Computed values

Formula & Space group & Case & Functional & Atomic volume [Å3/atom] & measured \\
\hline
Ti2RuNiBi2 & I-42d & - & r2SCAN & 19.3 & - \\
WCo3 & Pm-3n & no spin & PBEsol & 11.5 & WCo3 (P63/mmc): volume = 11.69 Å³/atom (diffraction) \\
NbFeIrNi & Pmmm & -1.5% biaxial strain in the (001) plane & PET-OMat-S (machine-learned potential) & 13.3 & - \\
C$_5$H$_{10}$CdN$_4$O$_4$S$_2$ & No. 19 & - & r2SCAN+D3(BJ) & 10.8 & - \\